First-principles data

| Formula | Space group | Case | Method | Remark | Calculated E_gap [eV] | measured |
|---|---|---|---|---|---|---|
| Li2TaNbO6 | R3 | - | PBE0@PBE | - | 6.13 | - |
| TiMoCu | F-43m | - | LAK | - | 0.00 | - |
| TiMo3S8 | P-6m2 | -1% (0001) biaxial strain | rev-vdW-DF2 | - | 0.00 | - |
| ordered SrBr1.5I0.5 | P-6m2 | +2.25% (10-10) biaxial strain | HSE06@PBE | - | 3.96 | - |
| 1T-PtSe2 | P-3m1 | +2% uniaxial strain along [0001], other dimensions held | PBE+D3(BJ) | - | 0.00 | PtSe2 (1T, P-3m1): band gap 0.62 eV (film, bilayer, scanning tunneling spectroscopy) |
| ordered GaTe0.5Se0.5 | P-6m2 | under uniaxial strain of -2% in the [11-20] direction | LDA | - | 0.17 | GaTe0.5Se0.5 (alloy, monoclinic, C2/m): band gap 1.8 eV (nanostructure, photoluminescence) |
| WTiSi2 | R-3m | - | r2SCAN | - | 0.00 | - |
| chalcopyrite cadmium germanium diarsenide | - | - | r2SCAN | doubtful: the gap is so narrow that the bands may be crossed or inverted | 0.08 | band gap 0.53 eV |